DFT results

Formula  Space group  Case  Method  Remark  Result  experimental value
GaZn3Au4Ca2  P-4m2  -4.5% axial strain in the [110] direction  r²SCAN  -  strain averaged over the two transverse directions 1.639 %  -
TiTaSi  P4/nmm  -  HSE  -  E_form -0.58 eV per atom  -
Ca2Cs2H2Cl3F  Cmme  -  SevenNet-0+D3(BJ) (machine-learned potential)  -  speed of sound (shear waves, polycrystal) 2.304 km/s; Debye temperature (elastic) 259.8 K  -
RbBrCl2  R-3m  ε_biax = +2% in the (0001) plane, all other strains zero  rMGGAC  doubtful  orientationally averaged effective hole mass (harmonic average) 2.850 m₀  -
V7Mo2  C2/m  at 6 GPa  GGA-PBEsol  -  V/N 13.1 Å3/atom  -
AlPt5Ge  P4/mmm  -  HSE  -  theoretical electronic band gap 0.00 eV  -
montroydite (HgO)  Pnma  -2.4% biaxial strain in the (010) plane  HSE06+D3  -  unit-cell parameter a 6.492 angstrom; b-axis lattice constant 5.860 angstrom; c-axis lattice parameter 3.537 angstrom; calculated density 10.69 g/cm^3; average nearest-neighbor distance 2.026 angstrom; shortest center-to-vertex distance in the Hg coordination polyhedron 2.026 angstrom  HgO (Pnma): a = 6.612, b = 5.52, c = 3.521 Å (on the paper's own axes); unstrained HgO (orthorhombic, Pnma): density 11.23 g/cm³
C16H22Br6F2N2Si  P-1  -  DFT-LDA  -  E_form -0.40 eV per atom  -
Ga3BN2Sb2  Pm  -  r2SCAN+D4+SOC  doubtful: it includes the strain energy of another functional's geometry  E_form -0.15 eV per atom  -
RuNi  Pm-3m  cell parameters taken from NiCu  GGA-PBEsol  -  mean density of states in a window of roughly ±0.2 eV centred on EF 0.982 states/eV per atom; avg. Fermi velocity vF 4.673 10⁵ m/s; second-order elastic constant C11 410.2 GPa; second-order elastic constant C12 458.0 GPa; second-order elastic constant C44 289.3 GPa; largest local magnetic moment (spin contribution) 0.000 Bohr magnetons  -
tungsten digermanide  I4/mmm  +2.4% (001) biaxial strain  MS0  -  mean density of states in a window of roughly ±0.2 eV centred on EF 0.225 states/eV per atom; avg. Fermi velocity vF 4.250 10⁵ m/s; strain energy 30.25 meV/atom; mean in-plane normal stress in the tension-positive convention 11.24 GPa  -
InTiF6  R-3  -  DFT-LDA  doubtful: it relaxed to a cell whose proportions differ from the given one's by over 8%  mean density of states in a window of roughly ±0.2 eV centred on EF 0.412 states/eV per atom; largest local magnetic moment (spin contribution) 0.000 Bohr magnetons  -
Pt2NiAuAl6  P3m1  -  r2SCAN+rVV10  -  E_form -0.78 eV per atom  -
ZnCdCaSi2  I-4m2  -  GGA-PBEsol  -  softest optical mode frequency at q = 0 (negative if unstable) -34.09 1/cm  -
CdSr2O3  C2/m  -  r²SCAN  -  relative energy vs. Immm ordering 5.538 meV/atom  -
WCo4Al  F-43m  -  r²SCAN  -  theoretical electronic band gap 0.00 eV  -
YLi2AsO4  P2/m  -  r²SCAN  -  V/N 11.3 Å3/atom  -
Mn3Sn2Se2  R-3m  on the lattice of Mn3Sn2S2  GGA-PBEsol  -  mean density of states in a window of roughly ±0.2 eV centred on EF 0.331 states/eV per atom; spin polarisation in the vicinity of the Fermi level -53.90 %; largest local magnetic moment (spin contribution) 1.744 Bohr magnetons; magneto-crystalline anisotropy energy per atom (positive values indicate an easy axis) 0.067 meV/atom; magnetocrystalline anisotropy constant K (K > 0 for an easy axis) 0.684 MJ/m³; atomic orbital magnetic moment (most magnetic element) 0.034 Bohr magnetons  -
gamma-MnS  P63mc  at 1.5 GPa  HSE12s  not the ground state  magnetic moment per atom 2.50 μ_B/atom  -
VMo3S8  P-6m2  -  vdW-DF2  -  mean density of states in a window of roughly ±0.4 eV centred on EF 0.144 states/eV per atom; spin polarisation in the vicinity of the Fermi level -32.34 %; largest local magnetic moment (spin contribution) 1.066 Bohr magnetons  -
Sr2CN2F2  P-3m1  -  optB86b-vdW  doubtful  orientationally averaged effective hole mass (harmonic average) 6.082 m₀  -
Au4MnS4  I-42m  -  HSE  -  theoretical electronic band gap 0.00 eV  -
oxygen  P42/mnm  at 6 GPa  r2SCAN+D4  -  magnetic moment per atom 1.00 μ_B/atom  -
Mo8Cu  I4/mmm  +0.5% axial strain in the [110] direction  DFT-LDA  -  mean density of states in a window of roughly ±0.2 eV centred on EF 0.797 states/eV per atom  -